- Hf3TiFe8 (R3m), -0.75% biaxial strain in the (10-10) plane: DFT-PBEsol (remark: doubtful) volume 13.1 Å³/atom
- Ca4Mg2As2BiSb (Cm, no. 8): PET-OMAD-S+D3(BJ) (machine-learned potential) volume 26.0 Å³/atom
- NbAg3 (P4/nmm, no. 129), ε_[001] = -0.5%, uniaxial: DFT (r2SCAN) volume 17.4 Å³/atom
- epsilon-FeSi (P213), at 4 GPa: DFT-PBEsol volume 10.5 Å³/atom
- Ga3BN3P (Cm, no. 8), 9 GPa: MACE-MPA-0 (machine-learned potential) volume 11.3 Å³/atom
- ScTa2Ga4 (I4/mmm, no. 139), -0.75% (001) biaxial strain: r2SCAN+SOC volume 16.9 Å³/atom
- La4BiS7 (P-4m2, no. 115), 1 GPa: DFT-PBEsol volume 22.8 Å³/atom
- h-BN (P63/mmc, no. 194), -1.5% (0001) biaxial strain: r2SCAN+rVV10 volume 8.6 Å³/atom; vs expt.: unstrained BN (P63/mmc): volume = 9.04 Å³/atom (diffraction)
- PdCu4Mg3Zn (Fmm2): DFT-PBEsol volume 14.1 Å³/atom
- C6H15Cl3CuN2O (Pna21, no. 33): CHGNet 0.3.0+D3(BJ) (machine-learned potential) volume 9.1 Å³/atom; vs expt.: volume = 9.76 Å³/atom (93 K, diffraction)
- Sc2GaAlN4 (P4mm, no. 99): DFT (r2SCAN) volume 10.3 Å³/atom
- Ca2Rh3Pt (R-3m, no. 166), 5 GPa: DFT (r2SCAN) volume 17.3 Å³/atom
- CaTl2Bi2 (P63/mmc, no. 194): DFT-PBEsol volume 35.5 Å³/atom
- C20H14N2 (P-1, no. 2), 1 GPa: r2SCAN+D3(BJ) volume 8.3 Å³/atom; vs expt.: C20H14N2 (P-1) at ambient pressure: volume = 9.28 Å³/atom (296 K, diffraction)
- Ca2ZnNSb (P21/m), +0.5% biaxial strain in the (100) plane: DFT (r2SCAN) volume 22.1 Å³/atom
- W3MoS8 (Imm2, no. 44), -2% (010) biaxial strain: r2SCAN+D3(BJ) volume 17.4 Å³/atom